Computed values

cubic Fe11Si5 (Pm-3m); HSE06; density of states within about 0.4 eV of the Fermi level: 0.406 states/eV per atom; spin polarisation near the Fermi level: -46.33 %; largest spin moment on one atom: 3.082 μB
gamma-brass Cu9In4, under an applied pressure of 10 GPa; HSE06; density of states within about 0.4 eV of the Fermi level: 0.138 states/eV per atom
B13C2 (R-3m); HSE06; density of states within about 0.4 eV of the Fermi level: 0.173 states/eV per atom; shear modulus (Hill average): 131.1 GPa; Young's modulus (Hill average): 331.0 GPa; elastic constant C11: 541.6 GPa; elastic constant C12: 122.5 GPa; elastic constant C13: 74.74 GPa; vs experiment: shear modulus = 203 GPa, Young's modulus = 475 GPa
orthorhombic Ti5NbRu6 (Immm); vdW-DF3-opt1; density of states within about 0.4 eV of the Fermi level: 0.508 states/eV per atom